Ni2ZnHgGa2 (space group Pmmm), 1 + 1 superlattice by r²SCAN+rVV10 => R at 589 nm 38.15 %, optical constant n at 589 nm 2.336, absorption index k at 589 nm 1.995, optical constant n at 193 nm 1.012, absorption index k at 193 nm 1.998
LiNbO3-type ZnGeO3 (space group #161) by SevenNet-0 (machine-learned potential) => heat of formation -1.52 eV atom⁻¹
scheelite HfGeO4 by CHGNet 0.3.0+D3(BJ) (machine-learned potential) => average volume per atom 10.4 Å3/atom [measured: volume = 10.34 Å³/atom (diffraction)]
zinc-blende SiGe by GFN1-xTB (tight binding) => estimated Vickers hardness (empirical correlation) 5.945 GPa, longitudinal sound speed in the polycrystalline material 5.973 km/s, transverse wave speed c_T in a polycrystalline solid 3.301 km/s, elastic Debye temperature θ_D 384.2 K
tetragonal LaRuIrAsSi (space group #99), superlattice period 1 + 1 by MACE-MPA-0 (machine-learned potential) => shear modulus (VRH average) 71.58 GPa, VRH-averaged elastic modulus E 181.1 GPa, Poisson's ratio from the Hill-averaged bulk and shear moduli 0.265, longitudinal sound speed in the polycrystalline material 4.807 km/s, transverse wave speed c_T in a polycrystalline solid 2.717 km/s, elastic Debye temperature θ_D 341.2 K
orthorhombic Ti-Co-Cu-Ga compound TiCo2CuGa2 (space group #38) by GGA-PBEsol => average volume per atom 12.3 Å3/atom
SrLaAu4Sn4 (space group P4mm), 1 + 1 superlattice by r²SCAN => heat of formation -0.63 eV atom⁻¹
WSTe, two-dimensional (2D) nanosheet, bilayer, one layer rotated by 180°, S directly above W by GGA-PBEsol (remark: doubtful: the gap is so narrow that the bands may be crossed or inverted) => computed E_g^dir 0.426 eV
tetragonal thallium rubidium lithium selenide TlRbLi2Se2 (space group #99) by HSE => computed bandgap 2.16 eV
CsCl-type HfRh by LDA => average volume per atom 16.5 Å3/atom [measured: volume = 16.80 Å³/atom (diffraction)]
tetragonal GeS2 (space group #122) by WC => average volume per atom 23.4 Å3/atom [measured: volume = 22.88 Å³/atom (diffraction)]
rhombohedral Li2Lu2Pd2SiGe (space group #160), superlattice period 1 + 1 by LDA => m_h* (harmonic average over directions) 0.238 m0
monoclinic Ti4Zn2ON (space group #12), superlattice period 2 + 2 by SevenNet-0 (machine-learned potential) => average volume per atom 12.7 Å3/atom
monoclinic Al4Se3STe2 (space group #8) by GGA-PBEsol => average volume per atom 27.2 Å3/atom
orthorhombic Ag-In compound Ag2In (space group #63) by r²SCAN+SOC (remark: doubtful: it includes the strain energy of another functional's geometry) => heat of formation -0.05 eV atom⁻¹
FrCsPtH2 (space group I4mm), 3 + 3 superlattice by vdW-DF2 => average volume per atom 29.6 Å3/atom
orthorhombic Ge2AsP (space group #38), superlattice period 1 + 1 by HSE => density of electronic states g(E) within roughly 0.4 eV on either side of the Fermi level 0.200 states/eV per atom
hexagonal W-Al compound WAl5 (space group #182) by HSE => density of electronic states g(E) within roughly 0.4 eV on either side of the Fermi level 0.146 states/eV per atom
orthorhombic Mo-Pd-Au compound Mo2Pd3Au3 (space group #47), superlattice period 1 + 1 by r²SCAN-L => density of electronic states g(E) within roughly 0.4 eV on either side of the Fermi level 1.100 states/eV per atom
hexagonal Zr-Mn-In-Bi compound Zr6MnInBi (space group #174) by r²SCAN => lattice parameter along the a axis 7.990 Å, lattice parameter c 3.569 Å, mass density 7.793 g/cm³, mean nearest-neighbor separation 2.856 Å, mean Zr–neighbor distance (2 nearest neighbors) 2.830 Å
tetragonal V-Cu compound V5Cu (space group #123) by HSE => heat of formation 0.08 eV atom⁻¹
tetragonal Cu3AsSe2S2 (space group #111), superlattice period 2 + 2 by HSE => density of electronic states g(E) within roughly 0.4 eV on either side of the Fermi level 0.189 states/eV per atom
monoclinic Ge4N4SO (space group #8) by MGGAC => computed bandgap 3.74 eV
ZrTiIr4Cu2 (space group P4/mmm), 1 + 1 superlattice by PET-OMat-S (machine-learned potential) => average volume per atom 14.7 Å3/atom